Simulation summary

crystal, symmetry, method, remark, result, experimental value
Cu7Zn2Al2, Imm2, r2SCAN, -, absorptive part of the interband relative permittivity at 3 eV 13; absorptive part of the interband relative permittivity at 5 eV 5.8, -
MgZnAl6, Amm2, r2SCAN, -, Zn 3d PDOS per atom integrated over occupied states 9.9; occupied Zn 3d band centre relative to EF -7.82 eV; Al 3p PDOS per atom integrated over occupied states 2.3; occupied Al 3p band centre relative to EF -4.20 eV, -
C14H28N12O10, P-1, r²SCAN+rVV10, -, CBM effective mass 3.40 mₑ, -
SrBi, C2/m, r²SCAN+rVV10, -, average net Bader charge per Sr atom 1.35 e; average net Bader charge per Bi atom -1.35 e, -
TiPt5Si, P4/mmm, r2SCAN, -, absorptive part of the interband relative permittivity at 0.5 eV 10; absorptive part of the interband relative permittivity at 0.75 eV 15; absorptive part of the interband relative permittivity at 1 eV 21; absorptive part of the interband relative permittivity at 1.25 eV 29; absorptive part of the interband relative permittivity at 1.5 eV 39; absorptive part of the interband relative permittivity at 2 eV 33, -
EuTmCuS3, Cmcm, r2SCAN, -, energy separation between the spin-up and spin-down valence band maxima 1.34 eV; energy of the other spin channel's band edge above the conduction band minimum 0.02 eV, -
Y2Rh2Al3, C2/m, r2SCAN, -, ⟨V_Bader⟩(Y) 16.1 Å^3; ⟨V_Bader⟩(Rh) 31.4 Å^3; ⟨V_Bader⟩(Al) 12.7 Å^3, -
ScV3B8, P6/mmm, r2SCAN, -, PDOS(EF) of scandium 3d orbitals per eV per atom of Sc 0.22; PDOS(EF) of vanadium 3d orbitals per eV per atom of V 0.90; PDOS(EF) of boron 2p orbitals per eV per atom of B 0.057, -
Sr2Mg(OH)6, P21/c, r2SCAN, -, energy offset between the first and second valence bands 0.01 eV, -
Rb2Y2SnS6, C2/m, r²SCAN+rVV10, -, me*[010] 0.51 mₑ; electron effective mass along [100] 0.51 mₑ; me* (⊥ ab) 7.8 mₑ, -
BiCr2GeO8, Cmmm, r²SCAN+U, -, bulk resistivity times mean free path along the axis where the product is largest 137 ×10⁻¹⁶ Ω m²; spin polarization of the current 100 %, -
Yb3Ag2, P4/mbm, r2SCAN, -, Yb 5d PDOS per atom integrated over occupied states 1.7; occupied Yb 5d band centre relative to EF -2.03 eV; Yb 4f PDOS per atom integrated over occupied states 13.8; occupied Yb 4f band centre relative to EF -0.34 eV; Ag 4d PDOS per atom integrated over occupied states 9.7; occupied Ag 4d band centre relative to EF -5.33 eV, -
Rb3Zn2MnF9, P-3m1, r²SCAN+U, -, ΔEf -2.90 eV per atom, -
neodymium scandate (NdScO3), Pnma, HSE06, 4f levels left out, calculated minimum direct band gap 6.15 eV, "NdScO3 (Pnma): optical gap = 5.52 eV (extrapolated as a direct edge, at an unstated temperature, by spectroscopic ellipsometry, on a film)"
Ca2RhO3, Immm, r2SCAN, -, calculated band gap Eg of the nonmetallic spin channel 1.07 eV, -
K2MnHf2Te6, C2/m, r²SCAN+rVV10, -, E above hull 21 meV/atom; cohesive energy 4.07 eV per atom; density ρ 5.65 g/cm³; formation energy with SOC -0.998 eV per atom, -